First-principles data

Calculations on Nb substituting for Re in ReO3 (P6322) (under +1.5% of biaxial strain in the (0001) plane, 1 in 6) with DFT (PBEsol) yield a unit-cell parameter a of 4.920 Å, a c lattice constant of 4.461 Å, a doped-site bond distance d<sub>avg</sub>, averaged over the 6 nearest neighbours of 1.972 Å and a per-atom volume change ΔV/V<sub>0</sub> of 1.436 %.
With DFT (PBE), we obtain for Al incorporated on the Ga sublattice (site 2 of 4) in AsGa<sub>7</sub>P<sub>6</sub> (No. 8) (on 1 of 14 sublattice sites) a unit-cell parameter a of 6.782 Å, a unit cell dimension b of 27.41 Å, a c lattice constant of 3.919 Å, a doped-site bond distance d<sub>avg</sub>, averaged over the 4 nearest neighbours of 2.386 Å and a per-atom volume change ΔV/V<sub>0</sub> of -0.016 %.
Calculations on As incorporated on the Se sublattice (site 3 of 5) in S<sub>3</sub>Se<sub>5</sub>W<sub>4</sub> (No. 8) (on 1 of 10 sublattice sites) with PBE+D3(BJ) yield a unit-cell parameter a of 25.54 Å, a unit cell dimension b of 3.236 Å, a c lattice constant of 5.596 Å, a doped-site bond distance d<sub>avg</sub>, averaged over the 3 nearest neighbours of 2.549 Å and a per-atom volume change ΔV/V<sub>0</sub> of -0.679 %.
Calculations on Pb incorporated on the Bi sublattice in Bi<sub>2</sub>O<sub>2</sub>Se (No. 139) (Pb doping level: 25%) with DFT (PBEsol) yield a unit-cell parameter a of 3.868 Å, a c lattice constant of 12.26 Å, a doped-site bond distance d<sub>avg</sub>, averaged over the 4 nearest neighbours of 2.402 Å and a per-atom volume change ΔV/V<sub>0</sub> of 0.600 %.
With PBE+D3(BJ), we obtain for AsClCuSc (No. 160) a unit-cell parameter a of 3.830 Å, a c lattice constant of 20.78 Å, a volumetric mass density of 4.130 g cm⁻³, an average nearest-neighbor distance of 2.453 Å and an average interlayer distance d of 6.928 Å.
Calculations on As incorporated on the Te sublattice (6-fold site) in Sb<sub>2</sub>SnTe<sub>4</sub> (No. 166) (on 1 of 16 sublattice sites) with rev-vdW-DF2 yield a unit-cell parameter a of 4.327 Å, a c lattice constant of 41.15 Å, a doped-site bond distance d<sub>avg</sub>, averaged over the 6 nearest neighbours of 2.989 Å and a per-atom volume change ΔV/V<sub>0</sub> of -2.517 %.
Measurements on CdIn2O4 (Fd-3m) find a = 9.115 Å (spinel). With DFT (r2SCAN), we obtain for cubic spinel CdIn<sub>2</sub>O<sub>4</sub> a unit-cell parameter a of 9.225 Å.
In the lab, Mo3Os (Pm-3n) shows a = 4.968 Å (diffraction). Calculations on Cr3Si-type Mo<sub>3</sub>Os with DFT (r2SCAN) yield a unit-cell parameter a of 4.969 Å.
Calculations on Mn2CoNiP2 (P21/m) with DFT (PBEsol) yield a unit-cell parameter a of 5.779 Å, a unit cell dimension b of 3.410 Å, a c lattice constant of 6.618 Å and a conventional unit cell angle β of 90.44 deg.
With DFT (PBE), we obtain for Cd<sub>2</sub>S<sub>2</sub>SeZn (No. 156) a unit-cell parameter a of 4.122 Å, a c lattice constant of 10.23 Å, a volumetric mass density of 4.781 g cm⁻³, an average nearest-neighbor distance of 2.506 Å and a minimum nearest-neighbour distance of 2.470 Å.
With DFT (PBEsol), we obtain for N<sub>2</sub>TiZr (No. 59) a unit-cell parameter a of 3.097 Å, a unit cell dimension b of 4.413 Å, a c lattice constant of 6.205 Å, a volumetric mass density of 6.544 g cm⁻³, an average nearest-neighbor distance of 2.148 Å and a minimum nearest-neighbour distance of 2.108 Å.
With DFT (PBE), we obtain for Pb incorporated on the In sublattice in Al<sub>2</sub>GaInP<sub>4</sub> (No. 111) (on 1 of 4 sublattice sites) a unit-cell parameter a of 5.644 Å, a c lattice constant of 5.627 Å, a doped-site bond distance d<sub>avg</sub>, averaged over the 4 nearest neighbours of 2.689 Å and a per-atom volume change ΔV/V<sub>0</sub> of 1.271 %.
Calculations on S incorporated on the Se sublattice (6-fold site) in Ge<sub>3</sub>Sc<sub>2</sub>Se<sub>3</sub>Te<sub>3</sub> (No. 2) (on 1 of 9 sublattice sites) with DFT (PBEsol) yield a unit-cell parameter a of 5.614 Å, a unit cell dimension b of 6.971 Å, a c lattice constant of 7.941 Å, a doped-site bond distance d<sub>avg</sub>, averaged over the 6 nearest neighbours of 2.776 Å and a per-atom volume change ΔV/V<sub>0</sub> of -0.690 %.
With DFT (PBEsol), we obtain for Ca incorporated on the Y sublattice (site 1 of 2) in NbO<sub>8</sub>TaY<sub>2</sub> (No. 5) (on 1 of 4 sublattice sites) a unit-cell parameter a of 7.007 Å, a unit cell dimension b of 10.92 Å, a c lattice constant of 5.049 Å, a doped-site bond distance d<sub>avg</sub>, averaged over the 8 nearest neighbours of 2.405 Å and a per-atom volume change ΔV/V<sub>0</sub> of 0.832 %.
Calculations on a 2D form of SSc<sub>4</sub>Se<sub>3</sub>Te<sub>2</sub> with DFT (PBE) yield a unit-cell parameter a of 3.911 Å, a unit cell dimension b of 6.775 Å and a distance between the outermost atomic planes of 6.664 Å.
With DFT (PBEsol), we obtain for Ca incorporated on the Na sublattice in F<sub>2</sub>HNa (No. 140) (on 1 of 8 sublattice sites) a unit-cell parameter a of 5.270 Å, a c lattice constant of 6.181 Å, a doped-site bond distance d<sub>avg</sub>, averaged over the 8 nearest neighbours of 2.364 Å and a per-atom volume change ΔV/V<sub>0</sub> of 8.337 %.
Calculations on Al incorporated on the Ta sublattice in 1T-Se<sub>2</sub>Ta (No. 164) (-3% equibiaxial strain parallel to (0001), Al doping level 25%) with PBE+D3(BJ) yield a unit-cell parameter a of 3.337 Å, a c lattice constant of 6.270 Å, a doped-site bond distance d<sub>avg</sub>, averaged over the 6 nearest neighbours of 2.513 Å and a per-atom volume change ΔV/V<sub>0</sub> of 0.347 %.
Calculations on Pb incorporated on the In sublattice (next to 9 In and 3 Sn) in Ag<sub>3</sub>In<sub>3</sub>Sn<sub>2</sub> (No. 156) (on 1 of 12 sublattice sites) with DFT (LDA) yield a unit-cell parameter a of 3.228 Å, a c lattice constant of 19.22 Å, a doped-site bond distance d<sub>avg</sub>, averaged over the 12 nearest neighbours of 3.319 Å and a per-atom volume change ΔV/V<sub>0</sub> of 1.050 %.
With DFT (PBEsol), we obtain for Cd substituting for Sc in TlScS2 (P63/mmc) (under +1% of biaxial strain in the (0001) plane, 1 in 8) a unit-cell parameter a of 3.766 Å, a c lattice constant of 14.54 Å, a doped-site bond distance d<sub>avg</sub>, averaged over the 6 nearest neighbours of 2.670 Å and a per-atom volume change ΔV/V<sub>0</sub> of -0.669 %.
Calculations on As incorporated on the Se sublattice in S<sub>5</sub>SeSn<sub>3</sub> (No. 156) (on 1 of 4 sublattice sites) with PBE+D3(BJ) yield a unit-cell parameter a of 3.678 Å, a c lattice constant of 17.76 Å, a doped-site bond distance d<sub>avg</sub>, averaged over the 3 nearest neighbours of 2.726 Å and a per-atom volume change ΔV/V<sub>0</sub> of -0.170 %.
As measured, YFe2Si2 (I4/mmm) has a = 3.923, c = 9.951 Å (powder X-ray diffraction). Calculations on YFe2Si2 (I4/mmm) with DFT (PBEsol) yield a unit-cell parameter a of 3.919 Å, a c lattice constant of 9.485 Å, a volumetric mass density of 5.853 g cm⁻³, an average nearest-neighbor distance of 2.411 Å and a minimum nearest-neighbour distance of 2.253 Å.
Calculations on Ta substituting for Zr in ZrTe2 (P-3m1) (under +1.5% of biaxial strain in the (0001) plane, 11.1% Ta) with PBE+D3(BJ) yield a unit-cell parameter a of 3.934 Å, a c lattice constant of 6.451 Å, a doped-site bond distance d<sub>avg</sub>, averaged over the 6 nearest neighbours of 2.825 Å and a per-atom volume change ΔV/V<sub>0</sub> of -0.249 %.
In experiments on BBe2F2KO3 (R32), a = 4.427, c = 18.744 Å (diffraction). With DFT (PBEsol), we obtain for BBe<sub>2</sub>F<sub>2</sub>KO<sub>3</sub> (No. 155) a unit-cell parameter a of 4.431 Å and a c lattice constant of 18.81 Å.
Calculations on Bi<sub>4</sub>S<sub>3</sub>Se<sub>3</sub> (No. 6) with rVV10 yield a unit-cell parameter a of 11.48 Å, a unit cell dimension b of 4.134 Å, a c lattice constant of 11.71 Å, a volumetric mass density of 6.987 g cm⁻³, an average nearest-neighbor distance of 2.774 Å and a conventional unit cell angle β of 90.13 deg.